LaRhH6 [R-3m] / r2SCAN meta-GGA / V/N: 9 A^3/atom
Ag4ZrTe3S [Cm] / HSE06 hybrid DFT / lowest zone-center optical phonon frequency (negative if imaginary): 33.62 cm-1
CaSnTe2 [P4/mmm] / DFT (PBEsol) / formation energy from the elements: -1.0 eV atom⁻¹
TiPt3 [I4/mmm] / SCAN+rVV10 / V/N: 15 A^3/atom [expt.: TiPt3 (P-3m1): volume 14.61 Å³/atom (diffraction)]
CaZr2Co2 [I4/mmm] / PET-OMat-S (machine-learned potential) / polycrystalline shear modulus in the Voigt-Reuss-Hill approximation: 30.55 GPa / E_VRH: 81.89 GPa / elastic stiffness coefficient c11: 126.2 GPa / elastic stiffness coefficient c12: 79.14 GPa / elastic stiffness coefficient c13: 65.98 GPa / elastic stiffness coefficient c33: 103.0 GPa
GaBAs2 [P3m1], +1.2% biaxial strain in the (0001) plane / DFT (PBEsol) (remark: without LO-TO splitting) / highest Γ-point phonon frequency: 621 cm-1
MnVCo6Ga4 [C2/m] / MACE-MPA-0 (machine-learned potential) / formation energy from the elements: -0.3 eV atom⁻¹
SrAgZnGa [Cm] / DFT (PBEsol) (remark: doubtful: it relaxed to a cell whose proportions differ from the given one's by over 8%) / V/N: 23 A^3/atom